When YAuGe (P63mc) is calculated with MACE-MPA-0 (machine-learned potential), the mean atomic volume is 21.3 Å³ per atom. Experiment gives it a volume of 20.52 Å³/atom (diffraction).
We ran GGA-PBEsol on AlYSc2N4 (P3m1) and found that its mean atomic volume is 13.7 Å³ per atom.
When PtCa6O8 (Fm-3m) is calculated with r2SCAN meta-GGA, the mean atomic volume is 14.0 Å³ per atom.
We ran r2SCAN meta-GGA on AgRhTi4 (P4/mmm) and found that its mean atomic volume is 16.2 Å³ per atom.
When Ag2SiSe3 (P21/c) (-3.6% uniaxial strain along [010]) is calculated with HSE06 hybrid DFT, the mean atomic volume is 24.7 Å³ per atom.
We ran HSE06 hybrid DFT on Zr2N2Te (P63/mmc) (-1% biaxial strain parallel to (0001)) and found that its mean atomic volume is 16.3 Å³ per atom.
When Zr3Ba4O10 (I4/mmm) is calculated with r²SCAN+rVV10, the mean atomic volume is 15.6 Å³ per atom.
We ran DFT-LDA on Al2NP (R3m) and found that its mean atomic volume is 14.7 Å³ per atom.
When Y2CoSn3 (Cm) is calculated with GGA-PBEsol, the mean atomic volume is 22.5 Å³ per atom.
When ScAgZnAl (F-43m) is calculated with MACE-MPA-0 (machine-learned potential), the mean atomic volume is 17.2 Å³ per atom.
When Bi2Na3SbTe6 (C2/m) is calculated with GGA-PBEsol (remark: doubtful: it relaxed to a cell whose proportions differ from the given one's by over 8%), the mean atomic volume is 31.7 Å³ per atom.
We ran r²SCAN+rVV10+SOC on GaHg2CuSe4 (I-4) and found that its mean atomic volume is 24.8 Å³ per atom.